Fe4AsP (Imma)
functional: vdW-DF2
remark: not the ground state
net magnetization: 1.06 Bohr magnetons per atom

Na3UO4 (I4/mmm)
functional: TPSSh
net magnetization: 0.12 Bohr magnetons per atom

Co2Ni3Cu (P4/mmm)
functional: r²SCAN+rVV10
net magnetization: 0.94 Bohr magnetons per atom

Heusler FeCo2Ge (Fm-3m), +1.2% uniaxial strain along [110]
functional: DFT-PBEsol
net magnetization: 1.35 Bohr magnetons per atom
lab value: unstrained FeCo2Ge (Fm-3m): saturation moment per atom 1.427 μB (polycrystal, 1.8 K, VSM)

ScFe2VN (P4/mmm)
functional: DFT-PBEsol
net magnetization: 0.00 Bohr magnetons per atom

PtNi (R-3m), on the lattice of CuNi
functional: DFT-r2SCAN
net magnetization: 0.49 Bohr magnetons per atom
lab value: unstrained PtNi (disordered, Fm-3m): saturation moment per atom 0.25 μB (disordered, vibrating sample magnetometer)

NbFeIr6 (P-6m2)
functional: AM05
remark: not the ground state
net magnetization: 0.36 Bohr magnetons per atom

Cu2Eu2SiGe (P-6m2), in the unit cell of Ca2Cu2SiGe
functional: PBEsol+SOC
net magnetization: 2.17 Bohr magnetons per atom

L12 CrNi3 (Pm-3m), +2% uniaxial strain along [001]
functional: AM05
net magnetization: 0.53 Bohr magnetons per atom

Mn2Mg2SeTe3 (P-4m2)
functional: DFT-r2SCAN
remark: not the ground state
net magnetization: 1.25 Bohr magnetons per atom

VTiZrS6 (Cm)
functional: r²SCAN+D3(BJ)
net magnetization: 0.11 Bohr magnetons per atom

MnTe (Cmc2_1), uniaxially strained by +1.6% along [100]
functional: PBEsol+SOC
net magnetization: 0.00 Bohr magnetons per atom